Simulation summary

r2SCAN meta-GGA run on AgFe2SbTe4 (Aem2, No. 39) (remark: doubtful: it relaxed to a cell whose proportions differ from the given one's by over 8%) finished: magnetization M = 0.00 μ_B/atom
DFT (PBEsol) run on Co4N (Pm-3m, No. 221), at 12 GPa finished: magnetization M = 1.21 μ_B/atom
HSE06 hybrid DFT run on Fe5Al3 (Cmmm, No. 65), +1.5% uniaxial strain along [001] (remark: doubtful: the cells may be in different spin or electronic states, so their differences needn't come from the stated change) finished: magnetization M = 1.60 μ_B/atom
optB88-vdW run on Mn2Co3Si (P63/mmc, No. 194) finished: magnetization M = 1.67 μ_B/atom
DFT (PBEsol) run on MnS (P42/mnm, No. 136), at 5 GPa finished: magnetization M = 0.00 μ_B/atom
WC run on CsK2MnS4 (I-42m, No. 121) finished: magnetization M = 0.25 μ_B/atom
MVS run on CrN (I4/mmm, No. 139), -1% biaxial strain in the (110) plane finished: magnetization M = 0.00 μ_B/atom
HSE06 hybrid DFT run on BaIrPbO6 (P312, No. 149) finished: magnetization M = 0.33 μ_B/atom
r2SCAN meta-GGA run on EuRh2 (Fd-3m, No. 227), -3.6% biaxial strain in the (001) plane finished: magnetization M = 2.07 μ_B/atom
MGGAC run on MnAu6Ag2 (C2/m), -1.2% biaxial strain in the (100) plane finished: magnetization M = 0.50 μ_B/atom
BEEF-vdW run on CsMnFeO6 (P-31m), on the lattice of CsMnOsO6 (remark: doubtful) finished: magnetization M = 0.43 μ_B/atom
HSE06 hybrid DFT run on NiCo6Ag (P4/mmm) (remark: doubtful: the cell isn't fully relaxed) finished: magnetization M = 1.61 μ_B/atom
SCAN run on Na2HgMnCl6 (R3), spins ferromagnetic finished: magnetization M = 0.50 μ_B/atom
HSE06 hybrid DFT run on L12 VPt3 (remark: doubtful) finished: magnetization M = 0.32 μ_B/atom; vs lab value: saturation moment per atom 0.025 μB (4.2 K, high-field magnetization to 150 kOe)
r2SCAN meta-GGA run on CrP2Se6 (R3, No. 146), +3% biaxial strain in the (0001) plane finished: magnetization M = 0.22 μ_B/atom
HSE06 hybrid DFT run on NbCo6Ni5 (Cmmm, No. 65) finished: magnetization M = 1.36 μ_B/atom
r2SCAN meta-GGA run on Mn3Co2PtNi2 (Fmm2, No. 42), -1.2% biaxial strain in the (001) plane (remark: doubtful: it relaxed to a cell whose proportions differ from the given one's by over 8%) finished: magnetization M = 0.00 μ_B/atom
vdW-DF2 run on Mn13CoIr2 (P4/mmm, No. 123) (remark: doubtful) finished: magnetization M = 0.19 μ_B/atom
HSE06 hybrid DFT run on RbAmO2F2 (R-3m, No. 166) finished: magnetization M = 0.67 μ_B/atom
r2SCAN meta-GGA run on Magnéli phase V8O15, +2.25% uniaxial strain along [010] finished: magnetization M = 0.43 μ_B/atom
HSE06 hybrid DFT run on CeSF (P4/nmm, No. 129), +0.75% biaxial strain in the (001) plane finished: magnetization M = 0.33 μ_B/atom
PBEsol+U run on NdAgIn3 (I4mm, No. 107) finished: magnetization M = 0.62 μ_B/atom
HISS run on CrCo2Ir2ZnGa2 (P4mm, No. 99) finished: magnetization M = 0.98 μ_B/atom
r2SCAN meta-GGA run on RbRuO3 (P21/c, No. 14), on the lattice of KRuO3 (remark: doubtful) finished: magnetization M = 0.20 μ_B/atom